Calculated properties

[r2SCAN] F4 Fe1 K1 Na1 in I4mm: largest spin moment on one atom = 3.355 μB
[PBEsol] As2 Cl12 Cs4 Mn1 in R-3m, +1.5% axial strain in the [1-100] direction: largest spin moment on one atom = 4.204 μB, energy relative to the unstrained cell = 0.488 meV/atom, uniaxial stress, positive in tension = 0.349 GPa
[PBE] Au5 Co1 Cu4 in Imma: largest spin moment on one atom = 1.730 μB
[HSE06] O8 Ti1 V1 W2 in Immm, (001) biaxial strain, ε = +2.4% (remark: not the ground state): largest spin moment on one atom = 1.550 μB
[PBE] VRuB in Pmma: largest spin moment on one atom = 0.000 μB
[PBE] Fe2 Mn1 Ni3 P2 in C2: largest spin moment on one atom = 2.330 μB
[PBE] Cu2 Ge1 Mn1 S4 in Pmn21: largest spin moment on one atom = 4.151 μB; vs expt.: ordered moment 4.3 μB (for Mn, neutron diffraction)
[r2SCAN] Co1 Fe1 La2 O6 in P21/c: largest spin moment on one atom = 3.930 μB
[PBE] Bi2 Fe1 O6 Sc1 in R3: largest spin moment on one atom = 4.147 μB
[PBE0] Gd2O2Te (gadolinium oxytelluride) in I4/mmm: largest spin moment on one atom = 6.851 μB
[LDA (VWN)] CdCl2-type nickelous chloride, (0001) biaxial strain, ε = +2%: largest spin moment on one atom = 1.421 μB; vs expt.: unstrained NiCl2 (R-3m): ordered moment 2.11 μB (for Ni)
[LDA] Mn1 P1 Te3 in C2: largest spin moment on one atom = 2.396 μB